First-principles data

Calculations on tetragonal CuLiO (I4/mmm) with GGA-PBEsol yield a volume of 11 Å³/atom. As measured, CuLiO (I4/mmm) has a volume of 11.50 Å³/atom (diffraction). With SevenNet-0 (machine-learned potential), we obtain for In2GaP2As (Imm2) a volume of 25 Å³/atom.